Task: estimate the r²SCAN+rVV10 result for RbCu2I3 (Cmcm).
Answer: theoretical density 4.97 g/cc, signed distance to the hull of all other phases (positive above) 11 meV atom⁻¹ and atomisation energy per atom 2.93 eV/atom

Task: estimate the derived from G0W0 from HSE06 result for rubidium pyroselenite (P1).
Answer: ΔE_g (G₀W₀ − HSE06) 1.99 eV

Task: estimate the r²SCAN+rVV10 result for AgSbTe (Pnma).
Answer: magnetization M 0.00 μ_B/atom

Task: estimate the r²SCAN+rVV10 result for beta-disodium disulfide.
Answer: formation energy -1.02 eV/atom
Experimentally, it has a formation enthalpy of -398 kJ/mol (powder, 298.15 K, experimental value quoted from the National Bureau of Standards tables).

Task: estimate the r2SCAN meta-GGA result for Sc4H7 (P-43m).
Answer: rigidity modulus 67 GPa and E 163 GPa

Task: estimate the diffusion Monte Carlo on cohesion (with LDA's fixed nodes, against r²SCAN) result for CaMgAsF (P4/nmm).
Answer: DMC correction to the cohesive energy -0.09 eV/atom

Q: What does AFQMC on cohesion (against r²SCAN) give for KSbS2 (C2/c)?
A: The auxiliary-field quantum Monte Carlo correction to the cohesive energy is 0.07 eV/atom.

Q: What does r²SCAN+rVV10 give for Cu4Te3S (Pmn21)?
A: The B_0 is 68 GPa.

Task: estimate the PBEsol+DMFT at 600 K result for Ba4Nb3O10 (I4/mmm).
Answer: magnetic-ion share of the DMFT DOS at the gap edge where that share is smaller (0 if gapless or if a wide band sets the gap) 0.00 %

Q: What does r2SCAN meta-GGA give for the (010) NdTa2O6F surface (Imma)?
A: The surface energy σ is 1.14 J m⁻².

Q: What does derived from r²SCAN and from the RPA on the volume (on r²SCAN's orbitals) give for Sc2GeTe4 (C2/m)?
A: The RPA-induced shrinkage is 2.2 %.

Q: What does HSE06 hybrid DFT give for NbV3O8 (Cmmm)?
A: The mean atomic volume is 10.3 A^3/atom.

Q: What does r²SCAN+rVV10 give for the (121) Cs4InI5 surface (P4)?
A: The surface energy σ is 0.24 J m⁻².

Q: What does r²SCAN+U give for spinel iron orthogermanate?
A: The rigidity modulus is 65 GPa and the E is 174 GPa.

Task: estimate the r²SCAN, harmonic result for magnesium metastannate (R3c).
Answer: r2SCAN frequency of the lowest optical mode at Γ (negative values denote imaginary frequencies) 195 cm-1, highest Γ-point phonon frequency without LO-TO splitting (r2SCAN) 699 cm-1, softest cell-doubling zone-boundary phonon in r2SCAN (imaginary frequencies given as negative) 119 cm-1, r2SCAN imaginary soft-mode frequency (most negative value, 0 if none) 0 cm-1, r²SCAN maximum phonon frequency ω_max 729 cm-1 and r2SCAN phonon frequency averaged over all modes 386 cm-1

Task: estimate the r2SCAN meta-GGA result for MoO3 (R3m).
Answer: rigidity modulus 27 GPa and E 74 GPa

Task: estimate the r2SCAN meta-GGA result for Sc3Cu4Ge4 (Immm).
Answer: formation energy -0.62 eV/atom

Task: estimate the r2SCAN meta-GGA result for Mg2CdSe3 (Cc).
Answer: theoretical density 4.08 g/cc, signed distance to the hull of all other phases (positive above) 4 meV atom⁻¹ and atomisation energy per atom 3.25 eV/atom

Task: estimate the r2SCAN meta-GGA result for FeCo3Ge (R-3m).
Answer: B_0 204 GPa

Task: estimate the r2SCAN meta-GGA result for MgInGaO4 (Imma).
Answer: theoretical density 5.73 g/cc and signed distance to the hull of all other phases (positive above) 35 meV atom⁻¹

Q: What does r2SCAN meta-GGA give for Co3Ir7 (C2/m)?
A: The theoretical density is 18.92 g/cc, the signed distance to the hull of all other phases (positive above) is 41 meV atom⁻¹, the atomisation energy per atom is 6.36 eV/atom and the N(E_F) is 1.01 per eV per atom.

Q: What does AFQMC on cohesion (with the RPA's size correction) give for ferroelectric LiNbO3 (R3c)?
A: The auxiliary-field QMC cohesive energy E_coh is 6.181 eV/atom and the fraction of the cohesive energy due to electron correlation is 40 %.

Task: estimate the the RPA on formation and cohesion (on r²SCAN's orbitals) result for 8H-SiC (P63mc).
Answer: E_coh (RPA) 6.14 eV/atom and RPA formation energy -0.35 eV/atom
Measurements on SiC (3C, F-43m) find a formation enthalpy of -62.7 kJ/mol, or -0.325 eV/atom (298 K). Measurements on SiC (β (cubic), F-43m) find a cohesive energy of 6.34 eV per atom.

Q: What does GW (G0W0 from r²SCAN) give for Ag2CdSiS4 (Pc)?
A: The computed energy band gap is 2.69 eV.
As measured, Ag2CdSiS4 (Pmn21) has a band gap of 2.56 eV (powder, diffuse reflectance).

Q: What does r2SCAN meta-GGA give for Ca3AlSb3 (Pnma)?
A: The B_0 is 41 GPa.
Measurements on it find a bulk modulus of 39.1 GPa (polycrystal, 300 K, ultrasonic sound velocities).

Q: What does r2SCAN meta-GGA give for the (121) face of calcium ferrate(IV) (Pnma)?
A: The surface energy σ is 0.98 J m⁻².

Q: What does r²SCAN+U give for copper arsenate (P-1)?
A: The theoretical density is 5.08 g/cc and the signed distance to the hull of all other phases (positive above) is -18 meV atom⁻¹.
In experiments on Cu3(AsO4)2 (synthetic monoclinic P21/c), the density is 5.032 g/cm³ (X-ray density from cell).

Q: What does r2SCAN meta-GGA give for Sr2OI2 (Ibam)?
A: The magnetization M is 0.00 μ_B/atom.

Task: estimate the r2SCAN meta-GGA result for Sc4HfN4 (I4/m).
Answer: theoretical density 5.97 g/cc, signed distance to the hull of all other phases (positive above) 58 meV atom⁻¹, atomisation energy per atom 6.52 eV/atom and N(E_F) 0.26 per eV per atom

Q: What does r²SCAN with spin-orbit coupling, self-consistent give for CaFe4B4 (P42/n)?
A: The magnetic anisotropy energy density K calculated self-consistently with r²SCAN is -1.27 MJ/m³ and the magnetocrystalline anisotropy energy (MAE) per magnetic atom from self-consistent r²SCAN calculations is -0.189 meV.

Q: What does diffusion Monte Carlo on cohesion (with LDA's fixed nodes, against r²SCAN) give for Ba3Sr4O7 (R-3m)?
A: The DMC correction to the cohesive energy is -0.04 eV/atom.

Q: What does r2SCAN meta-GGA give for face-centered cubic gold?
A: The rigidity modulus is 18.5 GPa and the E is 53.4 GPa.
Measurements on it find a shear modulus of 28.5 GPa (fcc) and a Young's modulus of 80 GPa (fcc, 298 K).